DFT results

Al4PAs3 (Amm2), Te substituting for P, 1 in 8 by DFT (PBEsol) -> a-axis lattice constant 3.991 Å, unit cell dimension b 7.980 Å, length of lattice vector c 11.26 Å, mean distance between the dopant and its 4 nearest neighbours 2.694 Å, lattice volume change on a per-atom basis 0.857 %
MgZnSe2 (P3m1) by DFT (r2SCAN) -> formation energy per atom -1.14 eV/atom
antimony tritelluride (R-3m), freestanding sheet, 3-layer-thick film by PBE+D3(BJ) -> IP 4.54 eV
HfS8Zr3 (Pm), Y-for-Zr substitution (Y_Zr) (site 1 of 3), 1/6 substitution by DFT (PBEsol) -> a-axis lattice constant 6.470 Å, unit cell dimension b 3.792 Å, length of lattice vector c 9.734 Å, mean distance between the dopant and its 7 nearest neighbours 2.713 Å, lattice volume change on a per-atom basis 1.585 %
Hf3N6TaW2 (P-6) by SevenNet-0 (machine-learned potential) -> Hill-averaged shear modulus GH 58.20 GPa, isotropic Young's modulus in the Voigt–Reuss–Hill (VRH) scheme 161.1 GPa, C11 271.8 GPa, C12 175.9 GPa, C13 200.4 GPa, C33 473.9 GPa
NaBi3 (P63/mmc) by DFT (PBEsol) -> density of states N(E) averaged over approximately EF ± 0.2 eV 0.469 states/eV per atom
sinoite (disilicon dinitride oxide), Ge-for-N substitution (Ge_N), 1/16 substitution by DFT (PBEsol) (remark: doubtful: it includes the strain energy of another functional's geometry) -> energy of substitution 6.92 eV
Hf2SSe2Te (P3m1), Sb-for-Te substitution (Sb_Te), 1/4 substitution by PBE+D3(BJ) -> a-axis lattice constant 3.582 Å, length of lattice vector c 12.81 Å, mean distance between the dopant and its 3 nearest neighbours 3.071 Å, lattice volume change on a per-atom basis -1.415 %
GaInN2 (P3m1), Pb substituting for In, 1 in 9 by MACE-MPA-0 (machine-learned potential) -> energy of substitution 1.97 eV
TaB2, (11-20) film, about 9 Å thick, with Mo for the outermost Ta by DFT (LDA) -> work function φ 5.72 eV
Ga3O6Sc (R3) by DFT (PBEsol) -> formation energy per atom -2.28 eV/atom
SrMgF4 (Cmc21), (010) surface, 22.1 Å film by DFT (PBE) -> conduction band minimum below the vacuum level 1.59 eV
In (Im-3m) by DFT (PBE) -> a-axis lattice constant 3.815 Å, density 6.868 g/cm³, nearest-neighbor distance averaged over all atoms 3.304 Å, shortest interatomic distance d_min 3.304 Å; vs experiment: In (A6, tetragonal, I4/mmm): density = 7.28 g/cm³ (x-ray)
monoclinic InGaO3 (C2/m), (100) surface, 19.0 Å film by DFT (PBEsol) -> nearest-neighbor distance averaged over all atoms 1.906 Å, slab thickness d between the centres of the outermost atoms 17.01 Å, shortest interatomic distance d_min 1.824 Å
Mg3ZnSn2O8 (Pm) by DFT (PBE) -> formation energy per atom -2.02 eV/atom
Bi3SeTe2 (P3m1), Br-for-Se substitution (Br_Se) (site 1 of 2), 1/6 substitution by PBE+D3(BJ) (remark: doubtful) -> energy of substitution -0.01 eV
Ge3HSi, freestanding sheet, outermost H replaced by Cl by hybrid DFT (HSE06) -> calculated minimum direct energy gap 0.966 eV
AsPTa2 (010) (Imm2), film thickness 8.4 Å by PET-OMat-S (machine-learned potential) -> E_surf 2.49 J/m2
R8 silicon (11-20) (R-3), film thickness: 16.5 Å, termination: H by hybrid DFT (HSE06) -> calculated minimum direct energy gap 0.901 eV; vs experiment: bulk Si (phase not stated): smallest direct gap = 3.4 eV (4.2 K, at the Γ point)
O4TiW (010) (Cmmm), film thickness 13.7 Å by DFT (r2SCAN) -> E_surf 0.95 J/m2
BaF4Sr (Pmn2_1) by DFT (PBE) -> a-axis lattice constant 4.018 Å, unit cell dimension b 6.631 Å, length of lattice vector c 7.761 Å
bismuth telluride iodide (P6_3mc), freestanding sheet, 1-layer by PBEsol+D3 -> electron effective mass 0.19 m₀
Mg2SSe (P-4m2), neutral missing Mg atom (V_Mg), 32-atom cell, μi = μi(pure element) by DFT (PBE) -> E_form 5.50 eV
CdMgS2 (P3m1), Ga-for-Cd substitution (Ga_Cd), 1/9 substitution by HSEsol -> calculated largest energy gap near the Fermi level 2.223 eV, calculated electronic gap between occupied and empty levels 0.000 eV, highest spin moment of any atom 0.132 Bohr magnetons
hexagonal tungsten disilicide (0001) (P6_222), film thickness 6.6 Å by RPBE (remark: doubtful: it includes the strain energy of another functional's geometry) -> E_surf 1.84 J/m2
Fe2KS3 (Cmcm) by DFT (PBEsol) (remark: doubtful) -> a-axis lattice constant 8.520 Å, unit cell dimension b 10.70 Å, length of lattice vector c 5.086 Å; vs experiment: a = 9.047, b = 11.005, c = 5.422 Å (powder, on the paper's own axes)
lead dibromide (P4_2/mnm) by PET-OMAD-S (machine-learned potential) -> atomic volume 37.5 Å3/atom; vs experiment: PbBr2 (Pnma): volume = 30.34 Å³/atom (diffraction)
cobalt aluminide, (110) thin film, t ≈ 8 Å, outermost Al atoms replaced with Ga by DFT (PBEsol) -> density of states N(E) averaged over approximately EF ± 0.2 eV 0.717 states/eV per atom
rutile-type tungsten dioxide (110), film thickness 7.0 Å by DFT (PBEsol) -> nearest-neighbor distance averaged over all atoms 1.938 Å, slab thickness d between the centres of the outermost atoms 6.941 Å, shortest interatomic distance d_min 1.850 Å
Sc2In, (10-10) film, about 9 Å thick by DFT (PBE) -> work function φ 3.70 eV
fcc platinum by SCAN (remark: doubtful) -> density of states N(E) averaged over approximately EF ± 0.4 eV 1.389 states/eV per atom
Ga4Se3Te3 (Cm) by PBE+D3(BJ) -> formation energy per atom -0.27 eV/atom